With r2SCAN+rVV10, we obtain for a (11-1)-oriented surface of triclinic Ga₃ReN₂₀O₅₆ (P1) (remark: perhaps lowered by a distortion) a surface energy of 0.17 J/m2.

Calculations on monoclinic Bi₂Sr₂O₅ (P2₁/m) with HSE yield a calculated least direct gap of 3.34 eV, a calculated band gap with spin-orbit coupling of 3.23 eV, a density of 6.47 g/cm³ and an energy above competing phases of -29 meV/atom. In the lab, Bi2Sr2O5 (phase not stated) shows a density of 6.628 g/cm³ (from XRD lattice parameters).

Calculations on monoclinic WNa₃N₃ (P2₁/c) (spin-unpolarized) with r²SCAN yield a formation energy of -0.51 eV/atom. In the lab, WNa3N3 (Cc) shows a formation enthalpy of -358.7 kJ/mol (high-temperature calorimetry).

Calculations on tetragonal TiCaLi₂O₄ (I-42m) with G0W0 from r2SCAN yield a calculated band gap by G0W0 of 7.27 eV.

With r²SCAN, we obtain for the (001) surface of Y2Mo3O12 (Pba2) an adsorption energy of H on an anion of 0.57 eV.

Calculations on monoclinic GaFe₅ (C2/m) with r²SCAN yield a magnetic moment of 2.10 μB/atom.

With r²SCAN, we obtain for tetragonal BiCa₂F₂ (I4/mmm) a bulk modulus of 55 GPa.

Calculations on BaSrAuGe3 (Fmmm) with r²SCAN yield a volume of 26.6 Å³/atom.

With r²SCAN, we obtain for a (210)-oriented surface of orthorhombic ReNbSi (Pnma) a work function of 4.56 eV.

With r2SCAN+rVV10, we obtain for CuNb2Te4 (P21/m) a density of 7.27 g/cm³, an energy above competing phases of 27 meV/atom, a cohesive energy of 4.40 eV/atom and a states at Fermi level of 0.45 per eV per atom.

Calculations on a (10-11)-oriented surface of hexagonal antiperovskite BiBa₃N with r²SCAN (remark: may be polar) yield a surface energy of 0.51 J/m2.

With r²SCAN, we obtain for the (210) surface of La3AuO (Pnma) a surface energy of 0.95 J/m2.

Calculations on rhombohedral Sc₂S (R-3m) with r2SCAN+rVV10 yield a volume of 20.4 Å³/atom.

With r²SCAN, we obtain for the (110) surface of DyTl (Pm-3m) a work function of 3.70 eV.

With r²SCAN, we obtain for a neutral V_N center in rhombohedral Nb₃N₂ (R-3c) a change of the net moment by a vacancy of 0.00 μB.

Calculations on a (211)-oriented surface of cubic Ga₂Ta₃N (P4₁32) with r2SCAN+rVV10 yield a surface energy of 2.43 J/m2.

With r2SCANh, we obtain for monoclinic Ta₈Zn₇MgO₂₈ (C2) a volume of 12.8 Å³/atom.

With r2SCAN+rVV10, we obtain for a (211)-oriented surface of tetragonal Zr₃Si (P4₂/n) a work function of 4.05 eV.

Calculations on orthorhombic V₃GeC (Cmcm) with GGA-PBEsol yield a formation energy of -0.55 eV/atom.

With r2SCAN+rVV10, we obtain for a neutral V_Te center in monoclinic SnBa₂Te₃ (C2/c) (in the tellurium-rich limit) a formation energy of 3.42 eV.

Calculations on monoclinic aluminum trifluoride (AlF₃) (C2/m) with r²SCAN yield an electronic permittivity by r2SCAN of 1.84.

With r²SCAN, we obtain for a (121)-oriented surface of triclinic Zn₁₅PbSi₈O₃₂ (P1) a surface energy of 0.69 J/m2.

Calculations on hexagonal Sc₃GeN₂ (P6₃/mmc) with r²SCAN yield a share of the equilibrium shape on {0001} of 2 %.

With r2SCAN+rVV10, we obtain for hexagonal KPb₂C₂O₆F (P6₃/mmc) a volume of 13.8 Å³/atom. In experiments on it, the volume is 14.12 Å³/atom (296 K, diffraction).